First-principles data

crystal	symmetry	case	theory	remark	result	experiment
SiC	Cm	-	PBEsol	-	volume 11.1 Å³ per atom	SiC (R3m): volume 10.35 Å³/atom (diffraction)
Zn5Ce	P6/mmm	+1.2% biaxial strain in the (11-20) plane	RPBE+D3	doubtful	density of states within about 0.2 eV of the Fermi level 1.146 states/eV per atom; spin polarisation near the Fermi level 60.34 %	-
CoHfSi2	Pmmm	-	r2SCAN	-	density of states within about 0.2 eV of the Fermi level 0.533 states/eV per atom; mean Fermi velocity 4.384 10⁵ m/s	-
MoS2	-	sheet, +1.2% biaxial strain in its plane	non-SCC DFTB+LJ (tight binding)	-	electron effective mass 0.57 electron masses	-
InSr2PO6	P4/mmm	-	r2SCAN	-	electron effective mass 0.32 electron masses	-
Ga2CrSc	P4/mmm	-	PBEsol	not the ground state	formation energy -0.23 eV per atom	-
double perovskite MoFeBa2O6	Fm-3m	-	LDA	-	density of states within about 0.2 eV of the Fermi level 0.201 states/eV per atom; spin polarisation near the Fermi level -99.99 %; largest spin moment on one atom 3.698 μB	ordered moment 4.1 μB (for Fe, 10 K, neutron powder diffraction)
AuCu3-type ScIn3	Pm-3m	-	PBEsol	-	bulk modulus 66 GPa	-
NaCl-type BaS	-	+2% uniaxial strain along [001], other dimensions held	PET-MAD-S 1.6 (machine-learned potential)	-	energy relative to the unstrained cell 3.761 meV/atom; uniaxial stress, positive in tension 1.738 GPa	-
perovskite CdCsF3	-	-1.6% biaxial strain in the (001) plane	PET-OMAD-S+D3(BJ) (machine-learned potential)	-	energy relative to the unstrained cell 3.947 meV/atom; mean in-plane stress, positive in tension -2.349 GPa	-
PbFCl-type SmOCl	-	+1.6% biaxial strain in the (110) plane	PET-OMat-S (machine-learned potential)	-	volume 18.6 Å³ per atom	unstrained SmOCl (P4/nmm): volume 17.76 Å³/atom (diffraction)
ordered Ga0.5Al0.5Sb	R3m	+1% biaxial strain in the (0001) plane	LDA	-	volume 28.5 Å³ per atom	-
Hf2BaCaO6	P4/mmm	-	PBE0	-	calculated band gap 5.88 eV	-
zinc-blende CdSe	F-43m	-	PBE0	-	calculated band gap 1.81 eV	band gap 1.7 eV (sphalerite, 300 K, direct)
HfSrO3	P4mm	-	PBE	-	mean electronic relative permittivity 4.296; long-wavelength refractive index (mean over directions) 2.073; birefringence (extraordinary less ordinary index) -0.002	-
CaI2	-	2D sheet	MACE-MPA-0 (machine-learned potential)	-	formation energy -1.81 eV per atom	-